DFT results

crystal; space group; system; functional; remark; result; observed
rhombohedral NiFe₃Zr₂; R-3m; -; SevenNet-l3i5 (machine-learned potential); not the ground state; "elastic stiffness coefficient c44 55.88 GPa; Poisson's ratio from the Hill-averaged bulk and shear moduli 0.305; longitudinal sound speed in the polycrystalline material 5.210 km/s; transverse wave speed cT in a polycrystalline solid 2.757 km/s; elastic-constant Debye temperature TD 377.4 K"; -
orthorhombic MnMg₂Se₃; Imm2; 120° spiral spin structure; PBEsol; -; "maximum local spin moment 4.189 Bohr magnetons; E − E(FM start) -55.43 meV per Mn atom"; -
MgNb2O6; P-31m; -; vdW-DF3-opt1; -; volume per atom 12 Å^3/atom; MgNb2O6 (Pbcn): volume = 11.31 Å³/atom (diffraction)
rhombohedral AlLuB₂O₆; R-3; +2.4% biaxial (0001) strain at constant perpendicular cell length; r2SCAN; -; "strong-absorption edge at α = 10 × 10⁴ cm⁻¹ 6.779 eV; R at 589 nm 8.156 %; 589 nm refractive index 1.800; extinction coefficient k at 589 nm 0.000; 193 nm refractive index 2.236; extinction coefficient k at 193 nm 0.035"; -
monoclinic Co₂WMnTi₈; C2/m; shear strain of +1.5% between the [100] and [010] directions; HISS+SOC; -; calculated VBM–CBM gap 0.0 eV; -
triclinic C₄H₈N₂O₂Se; P-1; -; r²SCAN+D4; -; formation energy per atom -0.1 eV per atom; -
rhombohedral Ga₄InPAs₄; R3m; at 6 GPa; GW (G0W0 from r²SCAN); -; calculated VBM–CBM gap 1.4 eV; -
hexagonal WCoAs₂; P6₃/mmc; -; r2SCAN; -; "elastic stiffness coefficient c33 342.7 GPa; elastic stiffness coefficient c44 147.6 GPa; Poisson's ratio from the Hill-averaged bulk and shear moduli 0.263; longitudinal sound speed in the polycrystalline material 5.537 km/s; transverse wave speed cT in a polycrystalline solid 3.139 km/s; elastic-constant Debye temperature TD 423.0 K"; -
tetragonal ZrAu₃NaTe₄; P-42m; (100) biaxial strain, ε = -3.6%; r²SCAN+SOC; -; calculated smallest direct gap 1.042 eV; -
monoclinic CuNCO; Cm; ε_[010] = +2.4%, uniaxial; r2SCAN; doubtful; hole conductivity effective mass (directional harmonic mean) 4.060 m₀; -
tetragonal AlIn₄AgSe₈; P-42m; -; MS2; -; formation energy per atom -0.6 eV per atom; -
SrFeCr2O8; P-3m1; +1% uniaxial strain along [11-20]; PBEsol; -; calculated VBM–CBM gap 0.0 eV; -
tetragonal silica (SiO₂); I4₁/amd; ε_[100] = -0.5%, uniaxial; PBEsol; -; volume per atom 20 Å^3/atom; unstrained SiO2 (P3221): volume = 12.58 Å³/atom (298 K, diffraction)
tetragonal PtCr₂WC; P4/mmm; (001) biaxial strain, ε = -0.5%; r2SCAN; -; volume per atom 13 Å^3/atom; -
cubic LuCs₃F₆; Fm-3m; -; PET-MAD-S 1.6 (machine-learned potential); without LO-TO splitting; maximum zone-center phonon frequency (no LO-TO splitting) 499 1/cm; -
rhombohedral magnesium germanium nitride (MgGeN₂); R-3m; ε_[1-100] = -0.5%, uniaxial; HSE06; -; volume per atom 9 Å^3/atom; -